Calculated properties

| formula | symmetry | system | theory | remark | result | expt. |
|---|---|---|---|---|---|---|
| ordered Cs0.5Rb0.5H | P4/mmm, #123 | - | PBEsol+D3(BJ) | - | lowest optical phonon at the zone centre (negative if imaginary) 33.40 cm⁻¹ | - |
| ordered Sn0.2Ge0.2Si0.6 | C2/m, #12 | - | r2SCAN | - | formation energy 0.08 eV/atom | - |
| PtNb2Zr | Ama2, #40 | at 3 GPa | r2SCAN | - | longest distance from Zr to its first shell of neighbours 3.233 Å; change in volume -1.508 % | - |
| Cs2O8IBr | I-4m2, #119 | - | r2SCAN | doubtful | lattice constant c 14.74 Å; mean distance to the nearest neighbour 1.940 Å | - |
| Ti6O | P-31m, #162 | - | r2SCAN | - | lattice constant a 5.103 Å; lattice constant c 4.726 Å; density 4.723 g/cm³; mean distance to the nearest neighbour 2.088 Å; shortest distance from O to its first shell of neighbours 2.088 Å; longest distance from O to its first shell of neighbours 2.088 Å | a = 5.13, c = 4.74 Å (diffraction) |
| RuBaN3 | C2/m, #12 | - | r2SCAN | - | density 4.700 g/cm³; mean distance to the nearest neighbour 1.785 Å; lattice constant a 11.49 Å; lattice constant b 4.808 Å; lattice constant c 7.179 Å; β of the conventional cell 92.52 ° | - |
| Co4Pt5Zn | P4/mmm | - | PBEsol | - | formation energy -0.16 eV/atom | - |
| Au3V | Pm-3m, #221 | on the lattice of VRh3 | PBEsol | - | bulk modulus 473 GPa | - |
| Co2TiTa | Pmmm, #47 | Pmmm order | r2SCAN | - | formation energy -0.32 eV/atom | - |
| HgCl2 | Fm-3m, #225 | - | rev-vdW-DF2 | - | density of states within about 0.2 eV of the Fermi level 0.241 states/eV per atom; mean Fermi velocity 1.833 10⁵ m/s | - |
| CoCu | Pm-3m | - | PBEsol | - | formation energy 0.27 eV/atom | - |
| ZnCd5SSe5 | P3m1, #156 | - | HSE06 | - | calculated smallest direct gap 1.563 eV; hole mass (harmonic mean over directions) 0.340 m_e | - |
| ZrTaSr2O6 | R-3, #148 | on the lattice of Ca2TaZrO6 | HSE06 | - | calculated band gap 0.00 eV | - |
| BiBaF6 | R-3m, #166 | at 2 GPa | optB88-vdW | - | volume 16.0 Å³/atom | - |
| hcp Ar | - | - | HSE06+D3 | - | volume 42.4 Å³/atom | - |
| Al3Ga2PdMg3 | P-62m, #189 | - | PBEsol | doubtful | density of states within about 0.2 eV of the Fermi level 0.340 states/eV per atom | - |
| AgTi | Fd-3m, #227 | - | r2SCAN | - | magnetic moment 0.94 μB/atom | - |
| SnGe3Se3Te | Pm | - | r²SCAN+rVV10 | - | lattice constant a 4.726 Å; lattice constant b 3.949 Å; lattice constant c 11.12 Å; density 5.611 g/cm³; mean distance to the nearest neighbour 2.620 Å; β of the conventional cell 90.53 ° | - |
| Na6Si2O7 | P2/c | - | PBEsol | - | volume 13.2 Å³/atom | - |
| NaHO | P4/nmm, #129 | - | RPA@r²SCAN | - | formation energy -1.45 eV/atom | NaHO (rhombic, Cmcm): formation enthalpy -425 kJ/mol (298 K) |
| NiIrFeV | Pmmm, #47 | - | PBEsol | doubtful | formation energy -0.32 eV/atom | - |
| In3MgBa | I-4m2, #119 | -1.5% uniaxial strain along [100] | r2SCAN | - | density of states within about 0.2 eV of the Fermi level 0.299 states/eV per atom | - |
| C2H8N4O3 | P21/c | at 0.5 GPa | r²SCAN+D3(BJ) | - | calculated smallest direct gap 5.879 eV | - |
| TaTi2Se2Te4 | P3m1, #156 | - | rVV10 | - | formation energy -0.55 eV/atom | - |
| Mn4Pt3 | R3, #146 | - | HSE06 | not the ground state | volume 16.1 Å³/atom | - |
| VLaGeN | P4/nmm, #129 | - | r2SCAN | - | density 6.796 g/cm³; mean distance to the nearest neighbour 2.211 Å; lattice constant a 3.797 Å; lattice constant c 9.371 Å; mean distance from the V site to its 4 nearest neighbours 2.518 Å | - |
| Sn2VS4Te2 | Cm | - | r²SCAN+D3(BJ) | - | density of states within about 0.2 eV of the Fermi level 0.307 states/eV per atom | - |
| In2CuNi2 | P3m1, #156 | - | r²SCAN+rVV10 | - | formation energy -0.06 eV/atom | - |
| SnLiSr | P-6m2, #187 | - | LDA | - | density of states within about 0.2 eV of the Fermi level 0.241 states/eV per atom | - |
| C6H8Al2O4 | P-1, #2 | +2% uniaxial strain along [001], other dimensions held | GW (G₀W₀@HSE06) | - | calculated band gap 5.24 eV | - |
| MgBaAsH | P4/nmm, #129 | - | PBEsol+D3 | - | bulk modulus 40 GPa | - |
| CdFe2O4 | Imma | - | PBEsol | - | volume 11.3 Å³/atom | - |